Crystal; Symmetry; System; Method; Remark; Calculated Eg [eV]; observed
PdPtTi2Si4; Pm; -3.6% biaxial strain in the (100) plane, other dimensions held; WC; -; 0.00; -
Nb2ZrN3; Immm; on the lattice of TaNb2N3; PBE; -; 0.00; -
Ni3Ru5Ge4; Pmm2; -; PBEsol; -; 0.00; -
Al3Se2S; -; sheet; PBEsol; -; 1.86; -
fluorite-type SiO2; Fm-3m; -; LDA; -; 1.75; SiO2 (amorphous, fused silica): band gap 9.0 eV (298 K)
Hf3Ti2NbN6; Amm2; +3% uniaxial strain along [100]; r²SCAN; -; 0.00; -
AlGa2N3; I-4m2; -; HSE06@PBE; -; 3.53; AlGa2N3 (alloy, P63mc): band gap 4.09 eV (film, photoluminescence peak)
IrZn; Pm-3m; -; r²SCAN; -; 0.00; -
In2GaSe2S2; P3m1; at 2 GPa; rSCAN; -; 0.00; -
MoHfN2; P-6m2; -; HSE03; -; 0.00; -
ordered Sn0.5Ge0.25Si0.25; R3m; -; HSE06; -; 0.55; -
full-Heusler InNi2Ti; -; +1.5% biaxial strain in the (001) plane, other dimensions held; LDA; -; 0.00; -
ZrSSe; -; free-standing 2D crystal, +3% biaxial strain in its plane; r²SCAN; -; 1.46; -
ordered AlP0.5As0.5; P3m1; at 1.5 GPa; GW (G0W0 from PBEsol); -; 2.25; -
SrZrO2Se; P4/mmm; -; r2SCANh; -; 3.09; -
GeIn3SbSe7; P3m1; -2.25% biaxial strain in the (0001) plane; rVV10; doubtful: the gap is so narrow that the bands may be crossed or inverted; 0.03; -
In3GaSe3S; P3m1; -; HSE06@PBE; -; 1.15; -
Hf3TaSi3Ge; Pm; -; vdW-DF-cx; -; 0.00; -
W2TeO9; P4/mmm; -; r²SCAN; -; 0.64; -
Si3CGe2; Imm2; +1% uniaxial strain along [010]; PW91; -; 0.00; -
K2Cs; P6_3/mmc; -2% biaxial strain in the (0001) plane; PBEsol; -; 0.00; -
O3-type CrNaO2; -; on the lattice of NaMoO2; LDA (VWN); doubtful: the gap is so narrow that the bands may be crossed or inverted; 0.12; -
ScBiSeTe2; -; free-standing 2D crystal; HSEsol; doubtful: the k-points may have missed a band edge, or a crossing of bands; 1.25; -
SnZnNiCo; P4mm; +1.2% biaxial strain in the (001) plane; PBE; -; 0.00; -